[DFT-r2SCAN] RbFeBO3 [P212121]: largest spin moment on one atom = 3.610 μB
[DFT-PBE] alpha-cobalt(II) sulfate: largest spin moment on one atom = 2.509 μB [measured: ordered moment 3.3 μB (CrVO4 type, for Co)]
[LDA+U] rhombohedral ScBi2FeO6 [R3], (0001) biaxial strain, ε_∥ = +2.25%, ε_⊥ = 0 (remark: not the ground state): largest spin moment on one atom = 4.208 μB
[SCAN] PbVO3 [P4mm], spins ferromagnetic: largest spin moment on one atom = 0.988 μB
[DFT-PBE] orthorhombic Lu5V2C7 [Cmmm]: largest spin moment on one atom = 0.000 μB
[HSEsol] rhombohedral Mn4O3S3 [R32], (0001)-plane biaxial strain: +1.5%: largest spin moment on one atom = 4.448 μB
[DFT-r2SCAN] tetragonal Li4VH4 [I4/m] (remark: not the ground state): largest spin moment on one atom = 1.772 μB
[DFT-r2SCAN] orthorhombic V9CrO15F5 [Amm2]: largest spin moment on one atom = 2.960 μB
[DFT-PBEsol] FeCoGe2 [P21]: largest spin moment on one atom = 0.862 μB
[DFT-HSE06] triclinic Li2NiW2O8 [P-1]: largest spin moment on one atom = 1.723 μB [measured: ordered moment 1.8 μB (triclinic, for Ni, 1.5 K, neutron powder diffraction)]
[PBE+U] tetragonal iron antimonate (FeSbO4) [I41md]: largest spin moment on one atom = 4.300 μB
[RPBE] orthorhombic manganese telluride (MnTe) [Cmc21], uniaxial strain ∥ [010]: +1.5%: largest spin moment on one atom = 4.073 μB [measured: unstrained MnTe (NiAs type, P63/mmc): ordered moment 5 μB (for Mn)]
[DFT-PBE] orthorhombic LuFeB4 [Pbam]: largest spin moment on one atom = 0.000 μB
[DFT-HSE06] Cd4Mn2Se3Te3 [Pm]: largest spin moment on one atom = 4.510 μB
[DFT-r2SCAN] grattarolaite (Fe3PO7) [R3m] (remark: not the ground state): largest spin moment on one atom = 4.166 μB [measured: ordered moment 4.14 μB (for Fe, at 4.5 K, by neutron diffraction, on a powder)]
[PBEsol+D3] NaCl-type gadolinium nitride, (110)-plane biaxial strain: +1%: largest spin moment on one atom = 7.140 μB [measured: GdN (Fm-3m): ordered moment 7 μB (film, 79.4 nm, for Gd, SQUID saturation magnetisation)]
[DFT-HSE06] RuFeBr6, sheet, +1.6% biaxial strain in its plane (remark: doubtful): largest spin moment on one atom = 3.993 μB
[DFT-PBEsol] monoclinic CdMnSe2 [Pm], (100)-plane biaxial strain: +3%: largest spin moment on one atom = 4.069 μB, energy relative to the unstrained cell = 11.59 meV/atom, mean in-plane stress, positive in tension = 2.460 GPa
[DFT-PBEsol] tetragonal AuMnAs [P4/nmm] (remark: not the ground state): largest spin moment on one atom = 3.523 μB
[DFT-r2SCAN] rhombohedral CaP2Cr2O8 [R-3]: largest spin moment on one atom = 3.760 μB
[DFT-PBE] rhombohedral AlBiFe2O6 [R3], at the lattice parameters of TiBiFe2O6: largest spin moment on one atom = 4.333 μB
[DFT-PBEsol] monoclinic Li2CoTiO4 [P2/m]: largest spin moment on one atom = 0.916 μB
[DFT-r2SCAN] monoclinic RbKCoF5 [C2/m]: largest spin moment on one atom = 3.200 μB
[PBE+U] K2CoNiF6 [Fm-3m]: largest spin moment on one atom = 2.770 μB